Calculated properties

r²SCAN gives Se substituting for O (3-fold site) in K2Li2RhO4 (C2/m) (1 in 16) an a of 11.75 Å, a b-axis length of 3.314 Å, a unit-cell edge length c of 6.136 Å, an average distance from the impurity site to the 3 nearest atoms of 2.366 Å and a volume change per atom of 5.940 %.
HSE06 gives neutral V_Nb in a sheet of NbMoSe4 (36-atom simulation cell, with respect to the elemental phases) (remark: doubtful: it includes the strain energy of another functional's geometry) a ΔEf of 5.41 eV.
PBEsol gives Pb_Ir (site 2 of 2) in TaIr (Pmma, orthorhombic) (substituted fraction x = 1/12) a DOS within ~0.4 eV of EF of 0.725 states/eV per atom.
r²SCAN gives neutral Ge_Ca in Ca2Pd4Ge3Si (P-4m2, tetragonal) (30-atom host supercell) an average nearest-neighbor outward relaxation at the defect site of 0.006 Å and a largest displacement of a host atom of 0.114 Å.
r²SCAN predicts that SrCaScCuO6 (F-43m) has a D_calc of 4.691 g/cm³, a ⟨dNN⟩ of 2.052 Å, an a of 7.777 Å, a Sr–neighbour distance averaged over the 12 closest atoms of 2.751 Å and a Ca–neighbour distance averaged over the 12 closest atoms of 2.751 Å.
MACE-MPA-0 (machine-learned potential) gives a neutral Ir vacancy in RuIrCu2Al8 (P422) (48-atom cell, from the pure elements) (remark: doubtful) a ΔEf of 2.36 eV.
r2SCAN+SOC predicts that Pb_Mo (next to 4 Nb and 4 Ta) in TaNb3Mo4 (Pmmm, orthorhombic) (substituted fraction x = 1/16) has a substitution energy E_sub of 1.62 eV.
SOGGA predicts that ZrTaAlC (Imm2) (remark: doubtful: it includes the strain energy of another functional's geometry) has an energy relative to the composition-weighted average of Ta2AlC and Zr2AlC in their P63/mmc forms of -14.93 meV atom⁻¹.
In the lab, SnTiO3 (R-3) shows a band gap of 1.82 eV (powder, diffuse reflectance). TASK gives tetragonal SnTiO3 (P4mm) a computed E_gap of 1.53 eV.
LDA predicts that Cs2RbFeF6(110) (Fm-3m, cubic) (d_slab = 13.0 Å) has a maximum local spin moment of 4.278 μ_B.
MVS gives RhAl2(10-10) (P-62m, hexagonal) (d_slab = 18.4 Å) a DOS within ~0.2 eV of EF of 0.330 states/eV per atom.
r2SCAN+D3(BJ)-ATM gives P_S (next to 3 Sn) in HfSn3S6Se2 (C2/m, monoclinic) (substituted fraction x = 1/12) a total magnetization of the cell of 1 μ_B and a maximum local spin moment of 0.433 μ_B.
r²SCAN gives a (110) film of Ir2ZnAl (~13 Å thick, outermost Ir replaced by Cu) (remark: doubtful) a DOS within ~0.2 eV of EF of 0.296 states/eV per atom.
r²SCAN gives a neutral Nb vacancy (site 1 of 5) in Nb14VSn (P4/mmm) (32-atom cell, from the pure elements) a ΔEf of 2.38 eV.
PET-OMat-S (machine-learned potential) predicts that Co4PdNi(010) (Amm2, orthorhombic) (d_slab = 3.8 Å) has a surface energy γ of 2.20 J/m².
HSE06 predicts that CaInClBr2 (Cmcm, orthorhombic) has an average volume per atom of 32.3 Å3/atom.
r²SCAN gives Cr_W in C14 Be2W (substituted fraction x = 1/12) a substitution energy E_sub of 0.69 eV.
In the lab, Li2O (Fm-3m) shows a band gap of 8.0 eV. HSE06 gives Li2O (P42/mnm) a computed largest energy gap near the Fermi level of 5.205 eV and a computed electronic gap between occupied and empty levels of 5.205 eV.
PBEsol predicts that Pd_Rh in RuRhCo (P3m1, trigonal) (substituted fraction x = 1/9) (remark: doubtful) has a total magnetization of the cell of 13.91 μ_B.
LDA gives neutral V_O in Y6In2NO (Fm-3m, cubic) (40-atom simulation cell, with respect to the elemental phases) (remark: doubtful: it includes the strain energy of another functional's geometry) a ΔEf of 7.16 eV.
r²SCAN gives Ca_Zn in B1 ZnO (substituted fraction x = 1/27) an a of 4.287 Å, an average distance from the impurity site to the 6 nearest atoms of 2.252 Å and a volume change per atom of 1.397 %.
PBEsol gives the (100) surface of ErFe2Si2 (I4/mmm) (3.9 Å film) a ⟨dNN⟩ of 2.393 Å, a slab thickness between the outermost nuclei of 2.584 Å and a minimum interatomic distance of 2.315 Å.
HSE06 gives the (001) surface of low-temperature orthorhombic NaCN (Pmmn) (9.7 Å film) a surface energy γ of 0.44 J/m².
HSE06 gives the (100) surface of LaPtPdAl2 (P4/nmm) (4.4 Å film) (remark: doubtful) a DOS within ~0.2 eV of EF of 0.410 states/eV per atom.